Simulation summary

Within HSE06, Ga₂HgO₄ [Fd-3m, No. 227] is found to have a net moment of 0.0 μB/atom.
AgInP₂Se₆ [R3, No. 146] was studied in r2SCAN+rVV10, where its holes' distance to the next band at their edge equals 0.40 eV, its electrons' least distance to the next band, among the states near their edge equals 1.05 eV, its holes' least distance to the next band, among the states near their edge equals 0.16 eV and its mean hole mass within the layers equals 0.82 mₑ.
Within r2SCAN+rVV10, KY2CuS4 [Cmcm] is found to have a lowest optical vibration at Γ of 43 cm⁻¹, a highest vibration at Γ, with the longitudinal shift of 347 cm⁻¹, a lowest polar vibration of 43 cm⁻¹ and a static birefringence of 0.67.
Within r2SCAN+rVV10, As₅HfNd₃ [P6₃/mcm, No. 193] is found to have a volume of 23 Å³/atom.
CaH₂ (calcium hydride) [P6₃/mmc, No. 194] was studied in HSE06+D3, where its volume equals 12 Å³/atom. When CaH2 (Pnma) is measured, the volume is 11.98 Å³/atom (diffraction).
Within r2SCAN+rVV10, from the Fermi surface, Li₅Si₂ [R-3m, No. 166] is found to have a mean plasma frequency of 4.49 eV.
YNiSb2 [P4/nmm] was studied in r2SCAN+rVV10, where its energy of formation equals -0.8 eV/atom.
Cu₂GeMgSe₄ [Pmn2₁, No. 31] was studied in r2SCAN+rVV10, averaged at 300 K, where its mean hole mass equals 0.76 mₑ.
NaIO₃ (sodium iodate) [Pnma, No. 62] was studied in r2SCAN+rVV10, where its change of the mean refractive index with pressure equals 24.60 10⁻³ per GPa, its largest stress-optic coefficient equals 44.89 per TPa, its largest acousto-optic figure of merit for longitudinal sound equals 92.4 10⁻¹⁵ s³/kg and its largest Brillouin figure n⁷p²/ρv equals 523.8 10⁻⁹ m² s/kg.
Within r2SCAN, B₂MgN₂ [R-3m, No. 166] is found to have an energy of formation of -0.7 eV/atom.
Within PBEsol, cubic perovskite BZO is found to have an electronic permittivity of 4.93, a lowest optical vibration at Γ of 88 cm⁻¹, a highest vibration at Γ, with the longitudinal shift of 691 cm⁻¹ and a mean frequency of the polar vibrations of 101 cm⁻¹. When BaZrO3 (Pm-3m) is measured, the electronic permittivity is 4.
PtSbSr [P-6m2, No. 187] was studied in phonons alone in r2SCAN, at 300 K, where its mean free path of electrons at 300 K in r2SCAN equals 6.3 nm.
Mg₂Si₂Sr [I4/mmm, No. 139] was studied in phonons alone in r2SCAN, at 300 K, where its mean free path of electrons at 300 K in r2SCAN equals 10.5 nm.
Within PBEsol, quasi-harmonic to first order, Ba₂Nb₄O₉Ta [P4/mmm, No. 123] is found to have a mean linear thermal expansion from 300 to 1000 K by PBEsol of 7.5 10⁻⁶/K, a mean linear thermal expansion at 300 K by PBEsol of 6.5 10⁻⁶/K, a mean Grüneisen parameter at 300 K by PBEsol of 1.46 and a thermal pressure coefficient at 300 K by PBEsol of 3.70 MPa/K.
Within DD-r2SCANH, KCl₃ (potassium trichloride) [C2/m, No. 12] is found to have a calculated band gap of 4.2 eV.
CaHSi [R-3m, No. 166] was studied in PBEsol with the coupling to phonons, where its Sommerfeld coefficient γ equals 1.67 mJ/(mol K²).
NbPd₂Ta₂ [I4/mmm, No. 139] (wavelength: 633, thickness: 10) was studied in r2SCAN, from the optical spectrum, where its plasma energy of the free electrons equals 5.15 eV.
Ca₂PdTe [R-3m, No. 166] was studied in r2SCAN, where its electronic permittivity equals 12.75.
BGe₃Nb₂Zr₃ [P6₃/mcm, No. 193] was studied in PBEsol, quasi-harmonic to first order, where its mean linear thermal expansion at 300 K by PBEsol equals 6.9 10⁻⁶/K, its mean linear thermal expansion from 300 to 1000 K by PBEsol equals 7.5 10⁻⁶/K, its mean Grüneisen parameter at 300 K by PBEsol equals 1.53 and its thermal pressure coefficient at 300 K by PBEsol equals 3.47 MPa/K.
Within r2SCAN, H₄NbTi [P4/mmm, No. 123] is found to have a phonon-limited resistivity at 300 K of 23 μΩ cm.
Within r2SCAN, SrHgO2 [R-3m] is found to have a static permittivity of 7.
Li₁₄N₆O₃P₂ [P-3, No. 147] was studied in HSE06, where its calculated least direct gap equals 5.34 eV.
As₂BaOs₂ [I4/mmm, No. 139] was studied in phonons alone in PBEsol, at 300 K, where its mean free path of electrons at 300 K equals 4.6 nm.
Within r2SCAN+rVV10, Cs2Te [Fm-3m] is found to have a net moment of 0.0 μB/atom.